Simulation summary

Formula	Space group	Case	Functional	Remark	Work function [eV]	measured
(100) ZrSnTe surface	P4/nmm	t$_{film}$ = 6.2 Å	DFT (PBE)	-	4.26	-
PtPdSi2	Pmn21	(100) surface, 5.3 Å film	DFT (PBE)	-	4.69	-
(111) Ta$_3$Cu surface	Pm$\bar{3}$m	t$_{film}$ = 7.0 Å	DFT (PBE)	-	4.63	-
CoAl	-	(110) film, about 8 Å thick, with B for the outermost Al	DFT (PBE)	-	4.67	-
(110) monoclinic Cr$_3$Se$_4$ surface	-	t$_{film}$ = 3.5 Å	DFT (PBE)	-	4.80	-
(110) fluorite-type PtGa$_2$ surface	-	t$_{film}$ = 10.5 Å	DFT (PBEsol)	-	4.60	-
(10$\bar{1}$0) Sc$_2$Al surface	P6$_3$/mmc	t$_{film}$ = 16.8 Å	DFT-LDA	-	3.32	-
(101) CuO surface	P4$_2$/mmc	t$_{film}$ = 10.1 Å	DFT (PBEsol)	-	5.43	CuO (tenorite, C2/c): work function = 5.3 eV
(100) LuNi$_2$B$_2$C surface	I4/mmm	t$_{film}$ = 3.5 Å	DFT (PBE)	-	4.51	-
(001) Ti$_2$NbN$_3$ surface	I4/mmm	t$_{film}$ = 12.8 Å	r2SCAN+rVV10	-	3.18	-
InSbTe$_3$	R3m	sheet, 2-layer-thick film	DFT-LDA	doubtful	5.31	-
(001) rock-salt NbC surface	-	t$_{film}$ = 4.5 Å	DFT (PBE)	-	3.31	NbC (Fm-3m): work function = 3.8 eV
α-Zr	P63/mmc	(10-10) surface, 8.3 Å film	r2SCAN meta-GGA	-	4.47	Zr (hcp, P63/mmc): work function = 4.1 eV (298.15 K)
(100) Ta$_2$Se surface	P4/nmm	t$_{film}$ = 8.4 Å	r2SCAN meta-GGA	-	4.07	-
B2 IrAl	Pm-3m	(110) surface, 19.0 Å film	DFT-LDA	-	5.25	-
(110) bcc W surface	-	t$_{film}$ = 4.5 Å	optB88-vdW	-	4.78	work function = 5.25 eV (bcc, (110) face, thermionic emission)
NbSnPtS$_6$	-	sheet	optB88-vdW	doubtful	5.41	-
TaMoSe$_4$	Cm	sheet, 1-layer-thick film	MS2	-	5.56	-
(11$\bar{2}$0) AlB2-type ZrB$_2$ surface	-	t$_{film}$ = 6.3 Å	DFT-LDA	-	4.27	ZrB2 (P6/mmm): work function = 3.69 eV (extrapolated to 0 K from linear high-temperature dependence)
(0001) Ge surface	P6$_3$/mmc	t$_{film}$ = 12.4 Å	WC	-	4.02	Ge (diamond, Fd-3m): work function = 5 eV
Ta2Pt2S6TeSe	-	sheet	r2SCAN meta-GGA	doubtful	5.04	-
AlNbTe$_4$	P2/m	sheet, 2-layer-thick film	DFT-LDA	-	5.22	-
(110) CoNiCu surface	I4mm	t$_{film}$ = 5.2 Å	DFT (PBEsol)	-	4.88	-
Mg2SnSiN4	I-4	(100) surface, 7.1 Å film	DFT (PBE)	-	5.40	-
(010) GeSiP$_2$ surface	Cm	t$_{film}$ = 5.2 Å	DFT (PBEsol)	-	5.08	-
(001) RuRh surface	C2/m	t$_{film}$ = 16.5 Å	rev-vdW-DF2	-	5.30	-
(111) pyrite-type PdSe$_2$ surface	-	t$_{film}$ = 7.2 Å	r2SCAN meta-GGA	-	5.65	PdSe2 (puckered pentagonal layered, Pbca): work function = 4.88 eV (film, 20 layers, Kelvin probe force microscopy)
TiIrSi2	P21/m	(001) surface, 12.0 Å film	DFT (PBE)	-	4.90	-
(10$\bar{1}$0) LaNiZn surface	P$\bar{6}$2m	t$_{film}$ = 18.5 Å	PW91	-	2.71	-
(110) bcc Ta surface	-	t$_{film}$ = 13.9 Å	DFT (PBEsol)	-	4.84	work function = 4.8 eV (bcc, single crystal, (110) face, thermionic emission)
(001) C49 TiSi$_2$ surface	Cmcm	t$_{film}$ = 5.4 Å	DFT (PBEsol)	-	4.36	TiSi2 (Fddd): work function = 4.53 eV (photoemission in ultrahigh vacuum)
C	Fmmm	sheet, 1-layer-thick film	rVV10	-	4.28	C (graphene, P63/mmc): work function = 4.34 eV (monolayer, film)